According to CHGNet 0.3.0 (machine-learned potential), SnWO₅ (Pmm2) (remark: doubtful; without LO-TO splitting) has a highest phonon wavenumber at q = 0 (without LO–TO splitting) of 872 1/cm. At the SevenNet-l3i5 (machine-learned potential) level, Rh₃Cu₃Sn₂ (R3̄m) (remark: without LO-TO splitting) shows a highest phonon wavenumber at q = 0 (without LO–TO splitting) of 204 1/cm. According to MACE-MPA-0 (machine-learned potential), rock salt HfN (under 10 GPa pressure) (remark: without LO-TO splitting) has a highest phonon wavenumber at q = 0 (without LO–TO splitting) of 427 1/cm. At the r²SCAN level, orthorhombic BaPbO₃ (-0.5% [100] uniaxial strain) (remark: without LO-TO splitting) shows a highest phonon wavenumber at q = 0 (without LO–TO splitting) of 617 1/cm. At the GFN1-xTB (tight binding) level, GeSi₅N₈ (Pm) (+1.5% [010] uniaxial strain) (remark: without LO-TO splitting) shows a highest phonon wavenumber at q = 0 (without LO–TO splitting) of 852 1/cm. At the rigid-ion Morse (force field) level, B4 MgO (+3.38% [11̄00]/[112̄0] shear strain) (remark: without LO-TO splitting) shows a highest phonon wavenumber at q = 0 (without LO–TO splitting) of 611 1/cm. Experimentally, unstrained MgO (rocksalt, Fm-3m) has a highest zone-centre phonon of 401 cm⁻¹ (powder, IR absorption). According to SevenNet-l3i5 (machine-learned potential), Ag3Cu3Sn2 (Pmm2) (remark: without LO-TO splitting) has a highest phonon wavenumber at q = 0 (without LO–TO splitting) of 171 1/cm. At the PBEsol level, GeC5 (P3m1) (+2.4% biaxial strain in the (0001) plane) (remark: without LO-TO splitting) shows a highest phonon wavenumber at q = 0 (without LO–TO splitting) of 1226 1/cm. At the MACE-MPA-0 (machine-learned potential) level, PbAl₂SnO₆ (P4/mmm) (remark: without LO-TO splitting) shows a highest phonon wavenumber at q = 0 (without LO–TO splitting) of 679 1/cm. According to MACE-MPA-0 (machine-learned potential), ZrN (Fm3̄m) (keeping the TiN lattice) (remark: without LO-TO splitting) has a highest phonon wavenumber at q = 0 (without LO–TO splitting) of 621 1/cm. At the SevenNet-0+D3(BJ) (machine-learned potential) level, Cd2SSe (R3m) (+1.5% biaxial strain in the (0001) plane) (remark: without LO-TO splitting) shows a highest phonon wavenumber at q = 0 (without LO–TO splitting) of 247 1/cm. According to r²SCAN, tetragonal ZrOS (P4/nmm) (remark: without LO-TO splitting) has a highest phonon wavenumber at q = 0 (without LO–TO splitting) of 570 1/cm.